Computed values

In the lab, Al2H3O9P3 (P63/m) shows a volume of 11.14 Å³/atom (293 K, diffraction). We ran r2SCAN+rVV10 on Al₂H₃O₉P₃ (P6₃/m) and found that its average volume per atom is 10.9 Å^3/atom.
We ran SevenNet-l3i5 (machine-learned potential) on Al₅GaN₆ (P31m) ((11-20) in-plane biaxial strain of -2%) and found that its average volume per atom is 10.5 Å^3/atom.
When Co₂FeNi₃ (P2/m) ((001) in-plane biaxial strain of +0.5%) is calculated with MACE-MPA-0 (machine-learned potential), the average volume per atom is 11.2 Å^3/atom.
When MgO₂Sn (P3m1) is calculated with PBEsol, the average volume per atom is 15.0 Å^3/atom.
We ran PBE on CO₈Si₃ (C2/m) (pressurized to 12 GPa) and found that its average volume per atom is 7.5 Å^3/atom.
Experiment gives CdTe (F-43m) a volume of 34.01 Å³/atom (diffraction). When wurtzite CdTe (P63mc) is calculated with LDA, the average volume per atom is 33.2 Å^3/atom.
When CoNi (P2/m) is calculated with MEAM (force field), the average volume per atom is 11.0 Å^3/atom.
As measured, CdCs2O6Se2 (R-3m) has a volume of 18.52 Å³/atom (298 K, diffraction). When CdCs₂O₆Se₂ (R-3m) is calculated with MACE-MPA-0 (machine-learned potential), the average volume per atom is 19.8 Å^3/atom.
We ran PBE+U on Eu2RhHg2Ge5 (Ibam) and found that its average volume per atom is 22.8 Å^3/atom.
When Cd₃Pd (Pm-3m) is calculated with PBEsol, the average volume per atom is 18.0 Å^3/atom.
When Bi3MnNbO9 (P21) is calculated with PBE+U, the average volume per atom is 13.5 Å^3/atom.
We ran PET-OMat-S (machine-learned potential) on PbSeSnTe (P4/mmm) (pressurized to 4 GPa) and found that its average volume per atom is 29.4 Å^3/atom.
We ran SevenNet-0 (machine-learned potential) on AsBrCu₂ (P3m1) (+3% axial strain in the [11-20] direction) and found that its average volume per atom is 20.7 Å^3/atom.
When S₅SeW₃ (Cm) ((001) in-plane biaxial strain of +1%) is calculated with GFN1-xTB (tight binding), the average volume per atom is 17.5 Å^3/atom.
When unstrained C (R-3m) is measured, the volume is 8.74 Å³/atom (diffraction). When rhombohedral graphite (C) (R-3m) ((0001) in-plane biaxial strain of +2%) is calculated with rev-vdW-DF2, the average volume per atom is 9.1 Å^3/atom.
When NbO₂ (I4₁/a) ((001) in-plane biaxial strain of +0.75%) is calculated with PBEsol, the average volume per atom is 11.6 Å^3/atom.